{"formula": "Sr5Ga6O14", "sg": "P21/c", "case": "(010) surface, ending in half a plane of Sr2Ga2O4 over O, from the bulk band edges", "xc": "HSE", "ionization energy [eV]": 6.6}
{"formula": "CuCrZrS₄ (011)", "sg": "Imma", "case": "terminated by half a plane of Cr, with Cu beneath, from the bulk band edges", "xc": "HSE", "ionization energy [eV]": 5.2}
{"formula": "TlAgTe (100)", "sg": "Pnma", "case": "Tl-terminated, with Ag beneath, from the bulk band edges", "xc": "HSE", "ionization energy [eV]": 4.5}
{"formula": "post-perovskite CaSnO₃ (011)", "case": "O-terminated, with O and O beneath, from the bulk band edges", "observed": "CaSnO3 (Pnma): ionisation energy 8.305 eV (film, 12 nm, in situ UPS)", "xc": "r²SCAN", "ionization energy [eV]": 7.6}
{"formula": "InAlP₂ (001)", "sg": "P4̄m2", "case": "terminated by half a plane of In, with P beneath, from the bulk band edges", "xc": "HSE", "ionization energy [eV]": 5.2}
{"formula": "SrGaAlTe₄ (210)", "sg": "P4/nbm", "case": "Te-terminated, with Te, Te, SrGaAl and Te beneath, from the bulk band edges", "xc": "r2SCAN+rVV10", "ionization energy [eV]": 5.6}
{"formula": "LaYV2O8", "sg": "I-4m2", "case": "(110) surface, ending in 2 O over YV, from the bulk band edges", "xc": "HSE", "ionization energy [eV]": 9.0}
{"formula": "AgTi₄(PO₄)₆ (100)", "sg": "P1̄", "case": "terminated by O (out of AgO₂), with O beneath, from the bulk band edges", "xc": "r²SCAN", "ionization energy [eV]": 8.3}
{"formula": "Ba₂TiS₄ (010)", "sg": "Pnma", "case": "S-terminated, with Ba₂TiS₂ beneath, from the bulk band edges", "xc": "r2SCAN+rVV10", "ionization energy [eV]": 6.0}
{"formula": "Mg14CdZnO16", "sg": "Pmmm", "case": "(010) surface, ending in Mg4O4 over Mg3ZnO4, from the bulk band edges", "xc": "r²SCAN", "ionization energy [eV]": 4.0}
{"formula": "kyawthuite (BiSbO₄)", "case": "(301)-oriented surface, BiSbO₄-terminated, with BiSbO₄ beneath, from the bulk band edges", "xc": "HSE", "ionization energy [eV]": 8.7}
{"formula": "HgP₂ (0001)", "sg": "P6₃/mmc", "case": "P-terminated, with P beneath, from the bulk band edges", "xc": "HSE", "ionization energy [eV]": 4.9}
{"formula": "melilite-type Ca₂CoSi₂O₇ (110)", "case": "terminated by half a plane of Co, with 2 O beneath, from the bulk band edges", "xc": "r2SCAN+U", "ionization energy [eV]": 5.3}
{"formula": "MgZnTe₂ (101̄4)", "sg": "R3m", "case": "terminated by half a plane of MgZn, with Te beneath, from the bulk band edges", "xc": "r2SCAN+rVV10", "ionization energy [eV]": 6.1}
{"formula": "AgBSe₂ (1̄11)", "sg": "P1̄", "case": "Ag-terminated, with Se beneath, from the bulk band edges", "xc": "HSE", "ionization energy [eV]": 5.7}
{"formula": "CdGeAsP (110)", "sg": "Cc", "case": "terminated by half a plane of As, with Cd and P beneath, from the bulk band edges", "xc": "HSE", "ionization energy [eV]": 4.9}